{"formula": "(11-20)-oriented FeCo surface", "sg": "P-6m2", "case": "7.4 Å slab", "xc": "EAM (force field)", "surface energy [J/m^2]": 2.02}
{"formula": "(11-20)-oriented CuNb surface", "sg": "P6_3/mmc", "case": "6.0 Å slab", "xc": "PBE", "remark": "doubtful: it includes the strain energy of another functional's geometry", "surface energy [J/m^2]": 1.86}
{"formula": "Au3AgIn", "sg": "P3m1", "case": "(11-20) surface, 4.6 Å film", "xc": "LDA", "remark": "doubtful: it includes the strain energy of another functional's geometry", "surface energy [J/m^2]": 1.18}
{"formula": "BiSb3TeSe5", "case": "2D sheet", "xc": "PET-OMAD-S (machine-learned potential)", "formation enthalpy [eV per atom]": -0.23}
{"formula": "Al2SrSi2", "sg": "P-3m1", "case": "neutral V_Si, 30-atom supercell", "xc": "PBEsol", "average DOS within approximately ±0.4 eV of the Fermi level [states/eV per atom]": 0.226}
{"formula": "FeB-type YNi", "sg": "Pnma", "xc": "PBE", "average DOS within approximately ±0.2 eV of the Fermi level [states/eV per atom]": 0.749}
{"formula": "(001)-oriented B1 yttrium mononitride surface", "case": "14.6 Å slab", "xc": "PET-OMat-S (machine-learned potential)", "surface energy [J/m^2]": 1.01}
{"formula": "Ge2N2O", "sg": "Cc", "case": "(010) surface, 5.4 Å film", "xc": "PBEsol", "E_vac − E_VBM [eV]": 6.79}
{"formula": "wurtzite ZnO", "sg": "P63mc", "case": "(10-10) surface, 11.2 Å film", "xc": "PBE+U", "E_vac − E_VBM [eV]": 6.18, "measured": "ionisation energy 7.82 eV ((10-10) face)"}
{"formula": "Al2PAs", "sg": "R3m", "case": "neutral Al_As, biaxially strained by +1.2% in the (0001) plane ({111} in cubic notation), cell of 28 atoms", "xc": "PBE", "total spin magnetic moment of the cell [Bohr magnetons]": 2, "largest local spin magnetic moment μ_spin [Bohr magnetons]": 0.208}
{"formula": "C4AsP3Te2", "case": "2D sheet", "xc": "PBE", "average DOS within approximately ±0.4 eV of the Fermi level [states/eV per atom]": 0.220}
{"formula": "La3YO6", "sg": "P3m1", "case": "neutral O vacancy (site 2 of 6), 30-atom cell, from the pure elements", "xc": "LDA", "remark": "doubtful: it includes the strain energy of another functional's geometry", "ΔEf [eV]": 6.59}
{"formula": "(110)-oriented Al2TaTi surface", "sg": "Pmmm", "case": "6.9 Å slab", "xc": "MACE-MPA-0 (machine-learned potential)", "surface energy [J/m^2]": 1.73}
{"formula": "(10-10)-oriented MnNi surface", "sg": "R-3m", "case": "7.7 Å slab", "xc": "PBE", "remark": "doubtful", "calculated band gap [eV]": 0.00, "measured": "bulk MnNi (L1_0, P4/mmm): band gap 0 eV (a metal, no gap)"}
{"formula": "β′-molybdenum(VI) oxide", "sg": "P2_1/c", "case": "neutral O_i, molybdenum-rich, 32 atoms/cell", "xc": "PBEsol", "ΔEf [eV]": 4.05}
{"formula": "Hf2SSe2Te", "sg": "P3m1", "case": "neutral Se_Te, 24-atom supercell", "xc": "PBE", "average DOS within approximately ±0.4 eV of the Fermi level [states/eV per atom]": 0.152}
{"formula": "GaInAl2N4", "sg": "Pm", "xc": "LDA", "calculated band gap [eV]": 2.00}
{"formula": "Sb2Se2Te", "case": "2D sheet", "xc": "PBE+D3", "calculated largest gap near EF [eV]": 0.749, "calculated ε(lowest unoccupied) − ε(highest occupied) [eV]": 0.749}
{"formula": "Ti2CoFe", "sg": "Fm-3m", "xc": "PBEsol", "magnetic moment per atom [μB/atom]": 0.22}
{"formula": "Mg2SSe", "sg": "P-4m2", "case": "neutral S_i, 32-atom supercell", "xc": "PBEsol", "largest displacement magnitude among host-lattice atoms [angstrom]": 1.077}
{"formula": "SnCdAu3", "sg": "P3m1", "xc": "MACE-MPA-0 (machine-learned potential)", "volume [Å³/atom]": 22.1}
{"formula": "TiZr2HfO8", "sg": "P-42m", "case": "N_O (3-fold site), 12.5% N-doped", "xc": "PBE", "a-axis lattice constant [angstrom]": 5.144, "unit-cell parameter c [angstrom]": 5.122, "mean distance between the dopant and its 3 nearest neighbours [angstrom]": 2.159, "relative change in mean atomic volume [%]": 2.325}
{"formula": "(010)-oriented RuY3 surface", "sg": "Pnma", "case": "9.1 Å slab", "xc": "rev-vdW-DF2", "work function φ [eV]": 2.91}
{"formula": "CuAgF4", "sg": "P2_1/c", "case": "2D sheet, 2 monolayers", "xc": "PBE+D3(BJ)", "remark": "doubtful: the gap is so narrow that the bands may be crossed or inverted", "calculated minimum direct band gap [eV]": 0.143}
{"formula": "cubic vanadium monocarbide", "case": "Ti_V, sublattice concentration 1/16", "xc": "PBEsol", "average DOS within approximately ±0.4 eV of the Fermi level [states/eV per atom]": 0.536}
{"formula": "Sn4S7Te", "sg": "P3m1", "case": "Al_Sn (site 4 of 4), 6.25% Al-doped", "xc": "PBE+D3(BJ)", "average DOS within approximately ±0.4 eV of the Fermi level [states/eV per atom]": 0.225}
{"formula": "Zn2NCl", "sg": "R3m", "xc": "PBE+D3(BJ)", "single-crystal elastic constant C44 [GPa]": 4.27}
{"formula": "SnPd2Li", "sg": "Fm-3m", "case": "Fe_Pd, sublattice concentration 1/16", "xc": "PBEsol", "remark": "doubtful: it includes the strain energy of another functional's geometry", "substitution energy [eV]": 1.66}
{"formula": "(010)-oriented lanthanum borate surface", "sg": "Pnma", "case": "7.6 Å slab", "xc": "PBEsol", "⟨dNN⟩ [angstrom]": 1.568, "separation of the film's two opposite outermost atomic planes [angstrom]": 7.234, "shortest interatomic contact [angstrom]": 1.342}
{"formula": "Hf2CN", "sg": "R-3m", "case": "neutral C-on-N antisite, 28-atom cell, from the pure elements", "xc": "PBEsol", "ΔEf [eV]": 1.93}
{"formula": "Ni2PtPdTi4Si4", "sg": "Pm", "xc": "PBE", "volume [Å³/atom]": 14.1}
{"formula": "cubic boron arsenide", "sg": "F-43m", "case": "Te_As, 12.5% Te-doped", "xc": "WC", "calculated largest gap near EF [eV]": 1.041, "calculated ε(lowest unoccupied) − ε(highest occupied) [eV]": 0.000, "measured": "undoped BAs (zincblende, F-43m): band gap 1.82 eV"}